| formula | space group | system | experiment | functional | net moment [μB per atom] |
|---|---|---|---|---|---|
| inverse Heusler CoFe2Si | - | - | saturation moment per atom 1.3 μB (polycrystal, 1.8 K, SQUID magnetometry) | DFT (r2SCAN) | 1.30 |
| AuCo3Ca2 | R-3m | - | - | r²SCAN+rVV10 | 0.66 |
| Ga2Mn | P4/mmm | - | - | rSCAN | 0.68 |
| Sc2CrN3 | I4/mmm | on the lattice of Sc2TiN3 | - | rVV10 | 0.47 |
| SnCrCd | P4/nmm | - | - | r²SCAN+rVV10 | 0.00 |
| elemental rhodium | Im-3m | - | - | DFT-PBEsol | 0.39 |
| Fe2Pb2MgS5 | R3m | - | - | DFT-PBEsol | 0.79 |
| Au5Er | F-43m | - | - | DFT-PBEsol | 0.41 |
| Ga4Cu2Fe | I4/mmm | using the FeCu2Al4 cell parameters | - | optB86b-vdW | 0.08 |
| NaMgCuF6 | P312 | - | - | DFT (r2SCAN) | 0.22 |
| InSnCrF6 | P3 | - | - | hybrid DFT (HSE06) | 0.33 |
| Rh3V2Mg | P4/mmm | - | - | hybrid DFT (HSE06) | 0.47 |